Q: What does LDA give for SrRu2O6 in P-31m?
A: The calculated VBM–CBM gap is 0.00 eV.
In experiments on it, the band gap is 0.4 eV (single crystal, 10 K, Ru L3 RIXS).